compound & symmetry & system & experiment & theory & remark & result \\
\hline
SrZnF4 & I41/a & - & - & r2SCAN & - & elastic shear modulus 20 GPa; tensile modulus 55 GPa \\
Sc4Zr2Cu8Be12Zn3 & I4/mmm, tetragonal & - & - & r2SCAN & - & ΔE_f -0.26 eV/atom \\
Na2W2O7 & Pmma, orthorhombic & - & Na2W2O7 (Cmce): volume 14.36 Å³/atom (diffraction) & r2SCAN & - & V/N 12.5 Å³/atom \\
Y2Al2C3 & R-3m, rhombohedral & - & - & r2SCAN & - & incompressibility 139 GPa \\
Ba3AlHO4 & I4/mcm, tetragonal & - & - & HSE06 & - & calculated smallest direct band-gap energy E_g,dir 5.15 eV \\
Sc2NiAl4Ge2 & I4/mmm, tetragonal & (118) facet, spin-restricted & - & r2SCAN & - & surface energy σ 1.23 J/m2 \\
In3GaN4 & Pmn21, orthorhombic & - & - & r2SCAN+rVV10 & - & ΔE_f -0.28 eV/atom \\
Ta5Ag & Cmmm, orthorhombic & (310) facet & - & r2SCAN & - & surface energy σ 2.44 J/m2 \\
TiAl12 & Cmmm & (1131) surface & - & r2SCAN & on (1 13 1), next to Al and Ti & energy barrier for dissociating gaseous N2 on the surface (r²SCAN) 0.58 eV \\
BaZr2GeO & P4/nmm, tetragonal & - & - & r2SCAN & - & V/N 20.9 Å³/atom \\
Si2As2H7 & P-1 & - & - & r2SCAN & - & calculated smallest direct band-gap energy E_g,dir 3.52 eV \\
Hf7O13(TeO3) & P1 & - & - & r2SCAN & - & elastic shear modulus 94 GPa; tensile modulus 244 GPa \\
Tl4WTeO12 & P321, trigonal & - & - & r2SCAN+rVV10 & - & V/N 13.2 Å³/atom \\
NdNiGe3 & I4mm, tetragonal & - & - & r2SCAN & - & elastic shear modulus 46 GPa; tensile modulus 121 GPa \\
Ta2W6CoAl & Cmmm & element: Al & - & r2SCAN & - & surface energy γ of the lowest-energy face in its most stable termination 1.78 J/m2; work function of the most stable termination of the lowest-energy surface 4.43 eV; plan-view Al share of the lowest-surface-energy plane 75 % \\
Mn2Co2Ni2SnGe & P-4m2, tetragonal & (113) facet & - & r2SCAN & - & surface energy σ 1.74 J/m2 \\
MgAl3GeAsTe2 & P21, monoclinic & - & - & HSE06 & - & ΔE_f -0.50 eV/atom \\
chalcopyrite CdSiP2 & - & - & band gap 2.1 eV (chalcopyrite, 77 K, pseudodirect) & HSE06 & - & calculated band gap 2.02 eV \\
Ga3VO7 & R3m & - & - & DD-RSH-CAM with spin-orbit coupling & - & calculated band gap 6.73 eV \\
NaMgWN3 & Pca21, orthorhombic & - & - & HSE06 & - & calculated smallest direct band-gap energy E_g,dir 3.82 eV \\
KLiTa4Te3 & Cmcm, orthorhombic & - & - & r2SCAN & - & mass density 8.60 g cm⁻³; decomposition energy (negative if stable) 24 meV atom⁻¹; cohesive energy (E_coh) 5.14 eV/atom; density of states at the Fermi level 0.51 per eV per atom \\
gamma-CuI & - & - & - & HSE06+D3 & - & magnetic moment per atom 0.00 μ_B/atom \\
MgCdZn2Te4 & I-42m, tetragonal & - & - & evGW0 from r2SCAN & - & evGW0 direct band gap 2.66 eV \\
BiCu2SbS4 & P3m1 & - & - & r2SCAN+D4 & - & V/N 20.8 Å³/atom \\